Simulation summary

According to GGA-PBEsol, RuWO₄ (space group Cmmm) ((1,1) superlattice) has a cell volume per atom of 10.8 Å³ per atom.
According to HSE, FrCsPtH2 (space group P4/mmm) (2 + 2 superlattice) has a cell volume per atom of 27.7 Å³ per atom.
According to MACE-MPA-0 (machine-learned potential), SrCaVO₃ (space group P2/c) ((2,2) superlattice) (remark: not the ground state) has a cell volume per atom of 13.8 Å³ per atom.
At the HSE level, BaLaCuSe₃ (space group P2₁/m) shows a cell volume per atom of 29.4 Å³ per atom.
According to HSE, ScSeF (space group P4/nmm) has a cell volume per atom of 15.1 Å³ per atom.
According to SevenNet-l3i5 (machine-learned potential), Zr₈NiPtGa₂ (space group P422) has a cell volume per atom of 20.3 Å³ per atom.
According to r²SCAN, Ba₂Mg₄Au₂ZnCd (space group P4mm) ((2,2) superlattice) has a cell volume per atom of 26.4 Å³ per atom.
According to MACE-MPA-0 (machine-learned potential), Ir₃Co (space group I4/mmm) has a cell volume per atom of 13.7 Å³ per atom.
At the PET-OMat-S (machine-learned potential) level, CoSi (space group Pmmn) shows a cell volume per atom of 11.2 Å³ per atom.
At the PET-OMAD-S (machine-learned potential) level, Sr₄CdInSi₂ (space group Pmm2) ((2,2) superlattice) shows a cell volume per atom of 30.6 Å³ per atom.
According to r²SCAN, Ba2Sr2SbBiO (space group I4mm) (1 + 1 superlattice) has a cell volume per atom of 35.0 Å³ per atom.
According to PET-MAD-S 1.6 (machine-learned potential), La₂ZnCdSi₂ (space group Pc) ((2,2) superlattice) has a cell volume per atom of 23.9 Å³ per atom.
According to PET-MAD-S 1.6 (machine-learned potential), La₂AuZnSiGe (space group P6̄m2) ((1,1) superlattice) has a cell volume per atom of 23.2 Å³ per atom.
At the SOGGA level, BaSrMg2Co2Ga4 (space group P4/mmm) (1 + 1 superlattice) shows a cell volume per atom of 20.5 Å³ per atom.
According to HSE, Rb₂ZrI₃Br₃ (space group R3̄m) ((2,2) superlattice) has a cell volume per atom of 41.6 Å³ per atom.
At the GGA-PBEsol level, A15 Nb3Pt (space group Pm-3n) shows a cell volume per atom of 16.8 Å³ per atom. Experiment gives it a volume of 17.13 Å³/atom (diffraction).
According to GGA-PBEsol, HfGeO₄ (space group I4₁/amd) has a cell volume per atom of 11.5 Å³ per atom. As measured, HfGeO4 (I41/a) has a volume of 10.34 Å³/atom (diffraction).
According to GGA-PBEsol, BaSr₃In₄As₄ (space group I4mm) has a cell volume per atom of 30.4 Å³ per atom.
At the DFT-LDA level, YCu3AsP (space group P-3m1) (2 + 2 superlattice) shows a cell volume per atom of 14.7 Å³ per atom.
At the GGA-PBEsol level, HfSnTe₄ (space group P3m1) ((1,1) superlattice) shows a cell volume per atom of 30.5 Å³ per atom.
According to EAM (force field), FeNi₅ (space group Cmmm) has a cell volume per atom of 11.0 Å³ per atom.
According to PET-OMat-S (machine-learned potential), W₈CoNi (space group P4/m) ((1,1) superlattice) has a cell volume per atom of 15.3 Å³ per atom.
According to PET-OMat-S (machine-learned potential), Ti₂SeS (space group P6̄m2) ((4,4) superlattice) has a cell volume per atom of 16.1 Å³ per atom.
According to HSE, ZrTiO₄ (space group Pmmm) ((1,1) superlattice) has a cell volume per atom of 11.6 Å³ per atom.